Computed values

GAM run on orthorhombic BiInSe3 (Pnma) finished: hole eff. mass (directional harmonic avg.) = 1.102 m₀
PET-OMat-S (machine-learned potential) run on trigonal KLiMnCl6 (P312) finished: lowest q = 0 optical phonon frequency ν_opt (minus sign if imaginary) = 49.65 cm⁻¹
N12 run on (11-20)-oriented rhombohedral Cs3K2AuAs2 surface (R-3m), d_slab = 14.9 Å finished: IP = 1.86 eV
r2SCAN run on monoclinic VPO4F (C2/c) finished: largest on-site spin moment = 0.874 μB
LDA run on (100)-oriented tetragonal Hf3Si surface (I4/mmm), d_slab = 6.2 Å finished: calculated energy band gap = 0.00 eV
PBEsol run on rhombohedral Mn2Cr3AlS8 (R-3m), neutral sulfur interstitial, 28-atom cell, chemical potentials of the pure elements finished: E_f = 1.61 eV
PBEsol run on trigonal PdAuNiSn2 (P3m1) finished: enthalpy of formation = -0.31 eV atom⁻¹
HSE12s run on trigonal TaMo3S7Se (P3m1), neutral selenium-site vacancy, cell size N_atoms = 48 finished: N(E) within ~0.4 eV of E_F = 0.184 states/eV per atom
PBEsol run on rhombohedral K3TaSeTe3 (R3m), neutral tellurium antisite on the tantalum site, 32-atom cell, chemical potentials of the pure elements finished: E_f = 2.00 eV
r2SCAN run on (100)-oriented tetragonal Cs2AuBr7 surface (I4/mmm), d_slab = 15.9 Å finished: surface energy σ = 0.10 J m-2
PBEsol run on monoclinic InGa2Al2P5 (Cm) finished: B_0 = 82 GPa
PBEsol run on Ti2V2GaS8 (Imm2), Sn substituting for Ti, 1 in 4 finished: N(E) within ~0.4 eV of E_F = 0.450 states/eV per atom, spin polarization ratio near the Fermi energy = 7.31 %, total spin moment per cell = 3.191 μB, largest on-site spin moment = 1.115 μB
rev-vdW-DF2 run on (001)-oriented tetragonal MgRh4Ge6 surface (I-42m), d_slab = 13.6 Å finished: N(E) within ~0.2 eV of E_F = 0.351 states/eV per atom
HSE06 run on wadsleyite (Mg2SiO4) (Imma) finished: calculated largest energy gap near the Fermi level = 6.644 eV, calculated occupied-unoccupied gap = 6.644 eV [experimental value: Mg2SiO4 (Pnma): optical gap = 8.4 eV (optical absorption and reflectivity)]
MS2 run on orthorhombic LiSnBr3 (Cmc21), nanosheet, 1-layer-thick film finished: IP = 6.49 eV
v2-sregTM run on Mo2Al (P-3m1), (10-11) surface, 11.0 Å film finished: WF = 3.96 eV